Calculations on cubic germanium monotelluride with LDA yield a volume of 25.5 Å³ per atom. In experiments on GeTe (Fm-3m), the volume is 27.16 Å³/atom (diffraction). With PBE+D3(BJ), we obtain for Al4Se3S (P3m1) (-1.5% biaxial strain in the (0001) plane) a volume of 23.2 Å³ per atom.